DFT results

[PET-OMat-S (machine-learned potential)] orthorhombic ordered Sc0.5In0.5N [Pmm2, no. 25]: cell volume per atom = 12 Å3/atom
[DFT-r2SCAN] tetragonal TiNbMoGa [P4mm, no. 99]: cell volume per atom = 16 Å3/atom
[DFT-r2SCAN] tetragonal ordered HgGe0.5Si0.5As2 [I-4, no. 82], -1% uniaxial strain along [001]: cell volume per atom = 25 Å3/atom
[DFT-r2SCAN] orthorhombic CuZn2Ge [Pmm2, no. 25]: cell volume per atom = 15 Å3/atom
[DFT-PBEsol] monoclinic GaAlBSb3 [Cm, no. 8]: cell volume per atom = 25 Å3/atom
[DFT-HSE06] orthorhombic Ti5Pd [Cmmm, no. 65], +1% uniaxial strain along [100]: cell volume per atom = 16 Å3/atom
[r²SCAN+rVV10] ZrMo3Se2Te6 [P3m1]: cell volume per atom = 26 Å3/atom
[rigid-ion Morse (force field)] tetragonal Li2BaSiO4 [I-42m, no. 121]: cell volume per atom = 12 Å3/atom; vs observed: Li2BaSiO4 (P63cm): volume 12.55 Å³/atom (298 K, diffraction)